Simulation summary

orthorhombic GdFeO3
functional: r²SCANh
unit-cell parameter a: 5.601 Å
b-axis length: 7.652 Å
c-axis lattice parameter: 5.333 Å
experimental value: a = 5.598, b = 7.671, c = 5.352 Å (295 K, powder XRD, on the paper's own axes)

CdCu$_{3}$O$_{12}$Ti$_{4}$ (Im$\bar{3}$)
functional: r²SCANh
unit-cell parameter a: 7.364 Å
experimental value: a = 7.39 Å (diffraction)

EuIr$_{2}$Si$_{2}$ (I4/mmm)
functional: RPBE
unit-cell parameter a: 4.140 Å
c-axis lattice parameter: 10.273 Å
experimental value: a = 4.084, c = 10.111 Å (300 K, synchrotron powder diffraction)

IK (Fm$\bar{3}$m)
functional: SCAN
unit-cell parameter a: 7.052 Å
experimental value: a = 7.049 Å (diffraction)

ISSc (Pmmn)
functional: vdW-DF3-opt2
unit-cell parameter a: 3.881 Å
b-axis length: 5.062 Å
c-axis lattice parameter: 8.810 Å

6H-perovskite Ba$_{3}$MgO$_{9}$Sb$_{2}$
functional: HSEsol
unit-cell parameter a: 5.794 Å
c-axis lattice parameter: 14.317 Å
experimental value: a = 5.844, c = 14.409 Å (diffraction)

B2 CoTi
functional: optB88-vdW
unit-cell parameter a: 2.970 Å
experimental value: a = 2.995 Å (CsCl type)

IrNa$_{2}$O$_{3}$ (C2/m)
functional: r2SCAN
unit-cell parameter a: 5.471 Å
b-axis length: 9.458 Å
c-axis lattice parameter: 5.545 Å
angle β between lattice vectors a and c: 109.60 °
experimental value: a = 5.43, b = 9.4, c = 5.61 Å (single crystal, single-crystal XRD, on the paper's own axes)

MoSi2-type CuHf$_{2}$ (I4/mmm)
functional: r²SCAN0
unit-cell parameter a: 3.165 Å
c-axis lattice parameter: 11.271 Å
experimental value: a = 3.164, c = 11.153 Å (C11b)

B20 CoSi (P2$_{1}$3)
functional: revPBE
unit-cell parameter a: 4.451 Å
experimental value: a = 4.447 Å (FeSi type (B20), X-ray diffraction)

L12 FePd3 (Pm-3m)
functional: r²SCAN+rVV10
unit-cell parameter a: 3.844 Å
experimental value: a = 3.84 Å (L1_2 (AuCu3 type))

L12 TaRh3 (Pm-3m)
functional: RPBE
unit-cell parameter a: 3.913 Å
experimental value: a = 3.86 Å

In$_{3}$La (Pm$\bar{3}$m)
functional: vdW-DF-cx
unit-cell parameter a: 4.715 Å
experimental value: a = 4.739 Å

KBaB5O9 (P21/c)
functional: AM05
unit-cell parameter a: 6.699 Å
b-axis length: 14.599 Å
c-axis lattice parameter: 8.612 Å
angle β between lattice vectors a and c: 104.47 °

cubic Laves phase Rh$_{2}$Sm
functional: PBEsol
unit-cell parameter a: 7.497 Å
experimental value: a = 7.505 Å (diffraction)

tetragonal RhTi
functional: revPBE+D3
unit-cell parameter a: 2.905 Å
c-axis lattice parameter: 3.356 Å
experimental value: a = 2.988, c = 3.35 Å (diffraction)